CaB2Te4 (I4/m) by r²SCAN => calculated direct gap Eg,dir 1.193 eV
SrGeTe2 (P4/mmm, no. 123) by optB88-vdW => calculated direct gap Eg,dir 1.014 eV
Bi3SbO2S4 (Cm, no. 8), P = 4.5 GPa by sX-LDA => calculated direct gap Eg,dir 1.423 eV
AsOF (P2_1, no. 4) by HSE12 => calculated direct gap Eg,dir 6.048 eV
ordered MgGe0.5Sn1.5O3 (Cm, no. 8), at the lattice parameters of Mg2CdSn3O6 by revTPSS => calculated direct gap Eg,dir 1.393 eV
Ga2Te5 (I4/m), +1% uniaxial strain along [100] by evGW0@r2SCAN => calculated direct gap Eg,dir 1.925 eV [measured: Ga2Te5 (I4/m): smallest direct gap 1.36 eV (film, optical absorption corrected for scattering)]
ordered K2Na0.5Li0.5BP2 (Cm, no. 8) by GGA-PBEsol => calculated direct gap Eg,dir 1.927 eV
AuNaS (Cmcm, no. 63) by HSE => calculated direct gap Eg,dir 3.215 eV
monoclinic bismuth oxide, [100] axis strained by +2%, remaining dimensions unchanged by r²SCAN => calculated direct gap Eg,dir 2.950 eV [measured: unstrained Bi2O3 (β, tetragonal, P-421c): band gap 2.58 eV]
RbYIn2Br6 (R3, no. 146), at the lattice parameters of RbYIn2Cl6 by WC => calculated direct gap Eg,dir 2.864 eV
Ge4SOTe2 (Fmm2, no. 42) by HSE => calculated direct gap Eg,dir 0.757 eV
ordered Si0.5Sn0.5 (F-43m, no. 216), -0.75% isotropic strain within the (111) plane by SCAN0 => calculated direct gap Eg,dir 2.405 eV, elastic strain energy 1.639 meV/atom, half-trace of the in-plane stress tensor (compression negative) -1.316 GPa
BaZrS3 (I4/mcm) by N12 => calculated direct gap Eg,dir 1.126 eV [measured: BaZrS3 (distorted perovskite, Pnma): band gap 1.7 eV (powder, photoluminescence and diffuse reflectance)]
Al2SbAs (R-3m) by HSE => calculated direct gap Eg,dir 1.228 eV
ordered PbSe0.75Te0.25 (P4mm, no. 99) by GW (G0W0 from r2SCAN) => calculated direct gap Eg,dir 0.668 eV
rhombohedral cadmium metastannate, +2.4% strain applied along the [1-100] axis by M08-SO => calculated direct gap Eg,dir 5.568 eV [measured: unstrained CdSnO3 (ilmenite, R-3): band gap 3.07 eV]